DFT results

Cu2NiSn in P4/mmm | DFT (PBEsol) | C13 118.3 GPa | C33 207.6 GPa | C44 64.64 GPa | Voigt-Reuss-Hill Poisson ratio ν_VRH 0.342 | polycrystalline longitudinal sound velocity 4.852 km s⁻¹ | S-wave velocity of the polycrystalline material 2.376 km s⁻¹
Cu2PbTe3 in Imm2, on the lattice of Cu2SnTe3 | r2SCAN meta-GGA | theoretical band gap Eg 0.00 eV
Sr5PbSe6 in P-31m, on the lattice of Sr5PbTe6 | DFT (PBEsol) | GH 15.87 GPa | polycrystalline Young's modulus (Hill) 36.76 GPa | C11 41.56 GPa | C12 9.08 GPa | C13 0.02 GPa
W2VS3Se3 in Cm | BEEF-vdW | DOS within ~0.2 eV of EF 0.414 states/eV per atom
AgZnIn2 in #166 | r²SCAN+D4 | volume per atom 20.3 A^3/atom
TaCu5 in #65 | DFT (PBEsol) | Debye temperature from elastic constants 308.5 K
AlW5 in C2/m | HSE12s (remark: without LO-TO splitting) | top zone-centre optical mode 329 cm^-1
ordered Sb0.5P3.5Al3 in #160 | DFT (PBEsol) | DOS within ~0.4 eV of EF 0.212 states/eV per atom
Hf2VS2Se4 in P-3m1, +1.6% uniaxial strain along [0001] | HSE06+D3(BJ) | volume per atom 21.7 A^3/atom
Cu3Ag2Sn in Amm2 | PET-OMAD-S (machine-learned potential) | compression modulus 115 GPa
MgAg2SnS4 in #23 | PET-OMAD-S (machine-learned potential) | lowest zone-center optical phonon frequency (negative if imaginary) 18.41 cm^-1
HfTiO4 in Pm, on the lattice of HfZrO4 | HSE06 hybrid DFT | theoretical lowest direct band-gap energy E_dir 4.056 eV
MnCo4Pd in #156 | r2SCAN meta-GGA | net spin moment 1.89 μB/atom
CdZrF6 in #148 | mBEEF | volume per atom 18.1 A^3/atom
B1 CaO, biaxial ε∥ = -1.2%, (110) plane | r2SCAN meta-GGA | harmonic mean of the directional hole effective masses 0.905 m₀ | strain-induced change in total energy 3.192 meV atom⁻¹ | average in-plane stress (tensile positive) -3.144 GPa
CaTiF5 in #12, at the lattice parameters of CaCrF5 | HSE06 hybrid DFT | largest on-site spin moment 0.898 μB
ScZrP2 in R-3m | MACE-MPA-0 (machine-learned potential) | GH 82.32 GPa | polycrystalline Young's modulus (Hill) 197.3 GPa | C11 216.0 GPa | C12 44.25 GPa | C13 67.83 GPa | C33 189.8 GPa
ZrHf2Al4 in #139, at the lattice parameters of ZrTa2Al4 | SG4 | optical reflectance for 589 nm light 52.35 % | index of refraction at 589 nm 3.420 | Im(ñ) at 589 nm 3.028 | index of refraction at 193 nm 1.578 | Im(ñ) at 193 nm 2.639
MgZnO2 in C2/m | DFT (PBEsol) | unit cell dimension a 9.956 angstrom | b-axis lattice constant 3.002 angstrom | c-axis length 8.477 angstrom | crystallographic density Dx 5.291 g/cm³ | average distance from each atom to its closest neighbor 2.106 angstrom | conventional-cell β 115.3 deg
C2H8N6NiS2 in #14, at 4 GPa | HSE06 hybrid DFT | theoretical band gap Eg 3.24 eV
IrRh7 in Fm-3m | HSE12 | theoretical band gap Eg 0.00 eV
Bi2TeO6 in Cmce, at 9 GPa | r2SCAN meta-GGA | electron effective mass m* 0.51 m₀
BaNb2O6 in Pmma, +2.4% biaxial strain in the (001) plane, other dimensions held | r2SCAN meta-GGA (remark: doubtful: the result may have an error that comes from the set-up or the analysis) | electron effective mass m* 0.68 m₀
TiO2 in I41/amd | Buckingham (force field) | volume per atom 25.5 A^3/atom [experiment: TiO2 (P42/mnm): volume = 10.39 Å³/atom (diffraction)]